Crystal	Space group	System	Functional	Result	experimental value
C14 TiZn2	P63/mmc	-1.5% biaxial strain in the (0001) plane	PBEsol	strain normal to the (0001) plane 0.944 %	-
CdI2-type MgI2	P-3m1	-	PBE+D3(BJ)	volume 33.5 Å³/atom	volume 34.18 Å³/atom (150 K, diffraction)
Si2CGe	P3m1	-3.6% uniaxial strain along [0001], other dimensions held	WC	computed band gap 0.00 eV	-
fluorite cadmium fluoride	Fm$\bar{3}$m	-3% [110] uniaxial strain	PET-OMat-S (machine-learned potential)	volume 13.7 Å³/atom	unstrained CdF2 (Fm-3m): volume 13.03 Å³/atom (diffraction)